Calculated properties

Task: estimate the r²SCAN result for manganese indium gallium carbide (Mn6InGaC2) (Fm-3m) (spins ferromagnetic) (remark: doubtful).
Answer: volume 13.1 A^3/atom

Task: estimate the GGA-PBEsol result for lanthanum yttrium aluminum oxide (LaYAl2O6) (P4/mmm) (at 1.5 GPa).
Answer: volume 10.3 A^3/atom

Q: What does SevenNet-l3i5 (machine-learned potential) give for PbZnSSe (P3m1) (at 2 GPa)?
A: The volume is 27.7 A^3/atom.

As measured, unstrained Pd (Fm-3m) has a volume of 14.75 Å³/atom (diffraction).
Task: estimate the LDA result for Pd (Fm-3m) (-3% biaxial strain in the (001) plane).
Answer: volume 13.9 A^3/atom

Q: What does PET-MAD-S 1.6 (machine-learned potential) give for PbSi2Ge3 (C222)?
A: The volume is 24.5 A^3/atom.

Experimentally, Pt3Sn (Pm-3m) has a volume of 16.00 Å³/atom (diffraction).
Q: What does GGA-PBEsol give for L12 Pt3Sn (Pm-3m)?
A: The volume is 16.1 A^3/atom.

Experimentally, Si3N4 (P31c) at ambient pressure has a volume of 10.49 Å³/atom (diffraction).
Q: What does PET-MAD-S 1.6 (machine-learned potential) give for alpha-Si3N4 (at 1.5 GPa)?
A: The volume is 10.4 A^3/atom.

Task: estimate the GGA-PBEsol result for intermetallic CoNi3 (R-3m) (-1% uniaxial strain along [0001]).
Answer: volume 10.3 A^3/atom

Task: estimate the GGA-PBEsol result for RbOH (P21/m) (+1.5% biaxial strain in the (010) plane).
Answer: volume 16.8 A^3/atom

Q: What does MACE-MPA-0 (machine-learned potential) give for tantalum niobium vanadium carbide (TaNb2VC2) (Cm)?
A: The volume is 13.3 A^3/atom.

Task: estimate the PET-OMAD-S (machine-learned potential) result for ordered Ge1.5Si1.5N4 (Cc).
Answer: volume 11.5 A^3/atom

Q: What does GGA-PBEsol give for BaBe3O4 (P-62c)?
A: The volume is 10.8 A^3/atom.

As measured, CaSi2 (P-3m1) has a volume of 22.25 Å³/atom (diffraction).
Task: estimate the GGA-PBEsol result for 3R-CaSi2 (R-3m) (started as R-3m (form 1)).
Answer: volume 21.9 A^3/atom

Task: estimate the GGA-PBEsol result for manganese iron copper germanide (MnFe2CuGe2) (P3m1).
Answer: volume 12.0 A^3/atom

As measured, AgI (P6mm) has a volume of 34.45 Å³/atom (diffraction).
Task: estimate the GGA-PBE result for silver iodide (AgI) (Pm-3m).
Answer: volume 28.6 A^3/atom

Q: What does LDA give for WMo3N4 (P3m1) (-0.8% biaxial strain in the (0001) plane)?
A: The volume is 9.6 A^3/atom.